DFT results

With r²SCAN, we obtain for trigonal ZrVS2Se2 [P-3m1] a total magnetic moment per atom of 0.18 Bohr magnetons per atom.
Calculations on orthorhombic cadmium tin arsenide [Ama2] (-0.75% biaxial strain in the (001) plane) with GGA-PBEsol yield a cell volume per atom of 28.0 A^3/atom.
Calculations on monoclinic MgSbTe2Br [C2/m] with r²SCAN (remark: doubtful) yield an electron effective mass m* of 0.27 m0.
With vdW-DF2, we obtain for La4FeCuCo2Ge8 [Cm] a theoretical electronic band gap of 0.00 eV.
Calculations on Hf3Ti3GeSi2 [P-62m] with PET-OMat-S (machine-learned potential) yield a softest optical mode frequency at q = 0 (negative if unstable) of 101.8 1/cm.
With PET-MAD-S 1.6+D3(BJ) (machine-learned potential), we obtain for trigonal Sn3Hf2S2Se8 [P3m1] a cell volume per atom of 25.2 A^3/atom.
With HSE, we obtain for rhombohedral ZnAg2IrSc4 [R-3m] (at 12 GPa) a theoretical electronic band gap of 0.00 eV.
With r²SCAN, we obtain for tetragonal In2Mn [P4/mmm] a cell volume per atom of 22.8 A^3/atom.
Calculations on tetragonal AgTi2 [I4/mmm] (-1.5% uniaxial strain along [001]) with EAM (force field) yield an energy relative to the unstrained structure of 0.640 meV per atom and a uniaxial normal stress (compression negative) of -0.686 GPa.
With AM05, we obtain for orthorhombic ordered Cd0.5Zn0.5Te [Amm2] a theoretical electronic band gap of 0.00 eV.
With r2SCAN+rVV10, we obtain for Hf3Pd2Al3 [P-62m] (-2% uniaxial strain along [1-100]) a mean density of states in a window of roughly ±0.2 eV centred on E_F of 0.518 states/eV per atom.
With HSE, we obtain for tetragonal PbCoMg [P4/nmm] (remark: without LO-TO splitting) an ω_max(Γ) of 266 1/cm.
Calculations on Lu4ZrAg5 [P4/mmm] (+5.4% shear strain between [001] and [110]) with r2SCAN+SOC yield a mean density of states in a window of roughly ±0.2 eV centred on E_F of 0.753 states/eV per atom.
With SevenNet-l3i5 (machine-learned potential), we obtain for Fe2Al3Ga [Fd-3m] a v_L (polycrystal) of 5.872 km s⁻¹, a transverse sound velocity v_t of the polycrystalline aggregate of 2.998 km s⁻¹ and a Debye temperature from elastic constants of 418.8 K.
Calculations on trigonal MoCrSi2C4 [P3m1] with PET-OMat-S (machine-learned potential) (remark: without LO-TO splitting) yield an ω_max(Γ) of 776 1/cm.
With GGA-PBEsol, we obtain for orthorhombic AuLaO3 [Ama2] (on the lattice of LaCuO3) a G_Hill of 57.67 GPa, an aggregate Young's modulus Y (VRH) of 153.8 GPa, a Poisson's ratio (Voigt–Reuss–Hill average) of 0.333, a v_L (polycrystal) of 4.968 km s⁻¹ and a transverse sound velocity v_t of the polycrystalline aggregate of 2.483 km s⁻¹.
Calculations on trigonal B6PBi3Sb2 [P3m1] (+1.6% uniaxial strain along [1-100]) with HSEsol yield a theoretical electronic band gap of 0.29 eV.
Calculations on tetragonal Ga3Co2Ni [P4/mmm] with GGA-PBEsol yield a cell volume per atom of 11.6 A^3/atom.
In experiments on TaP (I41md), the bulk modulus is 225 GPa (synchrotron XRD in a diamond anvil cell). With PET-OMat-S (machine-learned potential), we obtain for tetragonal tantalum phosphide [I4_1md] a B_0 of 207 GPa.
Calculations on tetragonal MnK2CsSe4 [I-42m] with LDA+U yield a total magnetic moment per atom of 0.25 Bohr magnetons per atom.
With Stillinger-Weber (force field), we obtain for orthorhombic ordered HgS0.25Se0.25Te0.5 [Ama2] a cell volume per atom of 29.9 A^3/atom.
Calculations on cubic CdAg [Pm-3m] (+0.75% biaxial strain in the (001) plane) with r²SCAN yield a volumetric mass density of 9.681 g cm⁻³, an average distance from each atom to its closest neighbor of 2.906 Å, a d_min(Cd–first shell) of 2.906 Å, a longest Cd bond length in the first coordination shell of 2.906 Å and an out-of-plane strain normal to (001) of -0.953 %.
With HSE03, we obtain for monoclinic NiPt7Ge4 [C2/m] (on the lattice of Co7NiGe4) a mean density of states in a window of roughly ±0.4 eV centred on E_F of 0.351 states/eV per atom.
With PET-OMat-S (machine-learned potential), we obtain for monoclinic Pd4TiHf2P4 [Pm] (-1.5% uniaxial strain along [001]) a cell volume per atom of 16.3 A^3/atom.
Calculations on monoclinic TaW2ZrSi4 [C2/m] with PET-OMat-S (machine-learned potential) yield a cell volume per atom of 15.9 A^3/atom.
Calculations on tetragonal CaTiO3 [I4/mcm] (-1.5% uniaxial strain along [110]) with r²SCAN yield an energy relative to the unstrained structure of 2.411 meV per atom and a uniaxial normal stress (compression negative) of -4.678 GPa.
Calculations on monoclinic C3H3BrN2O3 [P2_1/m] (+1% biaxial strain in the (100) plane, other dimensions held) with HSE06+D3 yield a theoretical electronic band gap of 4.34 eV.
In the lab, unstrained Co2Ta (Fd-3m) shows a volume of 12.59 Å³/atom (diffraction). With SevenNet-l3i5 (machine-learned potential), we obtain for C14 Laves phase Co2Ta (+4.5% uniaxial strain along [11-20]) a cell volume per atom of 12.9 A^3/atom.
Calculations on trigonal Bi2MnBa3O9 [P-3m1] with TM yield a total magnetic moment per atom of 0.21 Bohr magnetons per atom.
With GGA-PBEsol, we obtain for orthorhombic VNbB2 [Amm2] a mean density of states in a window of roughly ±0.4 eV centred on E_F of 0.297 states/eV per atom.
When unstrained ZnS (hexagonal (C6v)) is measured, the electron mass is 0.28 m_e (single crystal). With WC, we obtain for 15R-zinc sulphide (+1.5% shear strain between [1-100] and [11-20]) an electron effective mass m* of 0.17 m0.
With r²SCAN, we obtain for tetragonal In3Ir4Fe [P4/mmm] (on the lattice of FeIr4Al3) an average distance from each atom to its closest neighbor of 2.581 Å and an average nearest-neighbor distance at the 8-coordinate In site of 2.606 Å.